DFT results

| formula | space group | system | theory | volume [Å³/atom] | experiment |
|---|---|---|---|---|---|
| Ti<sub>3</sub>ZrO<sub>8</sub> | C222, orthorhombic | +2.4% biaxial strain in the (010) plane | PET-MAD-S 1.6+D3(BJ) (machine-learned potential) | 12.2 | - |
| CdSn<sub>2</sub>SeTe<sub>2</sub> | P3m1, trigonal | - | PBEsol | 28.1 | - |
| Hf<sub>3</sub>P<sub>2</sub>S<sub>3</sub> | P-62m, hexagonal | -3% biaxial strain in the (0001) plane | PET-MAD-S 1.6 (machine-learned potential) | 18.4 | - |
| 1T-SnSSe | - | - | MACE-MPA-0+D3(BJ) (machine-learned potential) | 24.0 | - |
| AgCo | Cmmm, orthorhombic | - | PBEsol | 13.9 | - |
| rock-salt TiC | Fm-3m | - | LDA | 9.7 | volume 10.13 Å³/atom (diffraction) |
| zinc-blende CdTe | F-43m, cubic | - | r2SCAN+rVV10 | 34.7 | volume 34.01 Å³/atom (diffraction) |
| FeSr<sub>2</sub>TeO<sub>6</sub> | Fm-3m, cubic | - | PBEsol | 12.8 | - |
| brannerite-type V<sub>2</sub>ZnO<sub>6</sub> | - | at 4 GPa | PBEsol | 10.5 | V2ZnO6 (C2) at ambient pressure: volume 11.07 Å³/atom (diffraction) |
| PtNa<sub>2</sub>H<sub>6</sub> | Fm-3m, cubic | +3% biaxial strain in the (001) plane | rVV10 | 11.1 | - |
| AgNO<sub>3</sub> | R3c, rhombohedral | - | SevenNet-0 (machine-learned potential) | 13.8 | AgNO3 (Pbca): volume 12.97 Å³/atom (diffraction) |
| Cd<sub>2</sub>SSe | P3m1, trigonal | - | PW91 | 27.6 | - |